Computed values

Au₂Ag₃Zn₆ in #12 by HSE06 => calculated band gap 0.00 eV
A15 Nb3Ge in Pm-3n, Sc substituting for Ge, 25% Sc by HSEsol => density of states within about 0.4 eV of the Fermi level 0.640 states/eV per atom
WMo(100) surface in #129, 6.7 Å slab by N12 => work function 4.49 eV
CuBS₂ in #122, Fe replacing B, 1 of 8 replaced by PBEsol (remark: doubtful: the moment doesn't fit the electron count, so bands are partly filled on this k-mesh) => calculated widest gap near the Fermi level 0.556 eV, calculated gap between filled and empty levels 0.000 eV [experimental value: CuBS2 (I-42d): optical gap 3.61 eV (at an unstated temperature, by diffuse reflectance, on a powder)]
Sc2GeS in R-3m, (10-10) surface, 4.3 Å film by HISS+SOC (remark: doubtful: it includes the strain energy of another functional's geometry) => surface energy 1.19 J/m²
Sc3Bi2Se in C2/m, neutral Bi vacancy (site 2 of 3), 36-atom cell by PBEsol => density of states within about 0.4 eV of the Fermi level 0.504 states/eV per atom
RuAgO3 in Pmmm, neutral O vacancy (2-fold site), 30-atom cell by r²SCAN => mean outward shift of the defect site's first shell of neighbours 0.113 Å, largest shift of a host atom 0.113 Å
CrGaB₂O₆ in #148, neutral Ga monovacancy, 40 atoms per supercell, pure elements as reference by r²SCAN => formation energy 7.93 eV
ScTa₂Ru(010) surface in #71, 9.0 Å slab by HISS (remark: doubtful: it includes the strain energy of another functional's geometry) => surface energy 2.35 J/m²
WMo₂S₅Te in #156, neutral Mo on the W site, 63 atoms per supercell, pure elements as reference by HSE06 (remark: doubtful: it includes the strain energy of another functional's geometry) => formation energy -0.20 eV
Rh₃Si in #140 by MACE-MPA-0 (machine-learned potential) => shear modulus (Hill average) 84.85 GPa, Young's modulus (Hill average) 226.8 GPa, elastic constant C11 325.8 GPa, elastic constant C12 154.5 GPa, elastic constant C13 191.2 GPa, elastic constant C33 364.1 GPa
Mg2AgGaSe4 in I-42m by r2SCAN+rVV10 => formation energy -0.98 eV per atom
InGaPAs in P2 by r²SCAN => calculated widest gap near the Fermi level 0.801 eV, calculated gap between filled and empty levels 0.801 eV
SrCu2Si2 in I4/mmm by r²SCAN => density of states within about 0.4 eV of the Fermi level 0.319 states/eV per atom
KNaLiNiO₂ in #119 by LDA+U => spin polarisation near the Fermi level -100 %, largest spin moment on one atom 0.783 μB
ScInN₂ in #1, neutral Cu interstitial defect, 24 atoms per supercell, pure elements as reference by r²SCAN => formation energy 3.26 eV